First-principles data

Zr2MnCo4Sn in R-3m, #166 | r2SCAN | mean atomic volume: 14.7 Å^3/atom
BaLaF4 in P4/mmm, #123 | r2SCAN | mean atomic volume: 18.6 Å^3/atom
CsCl-type LiAg | PBE | mean atomic volume: 16.0 Å^3/atom [measured: volume 15.90 Å³/atom (diffraction)]
cubic rubidium hexabromotellurate(IV) | r2SCAN+rVV10 | mean atomic volume: 34.0 Å^3/atom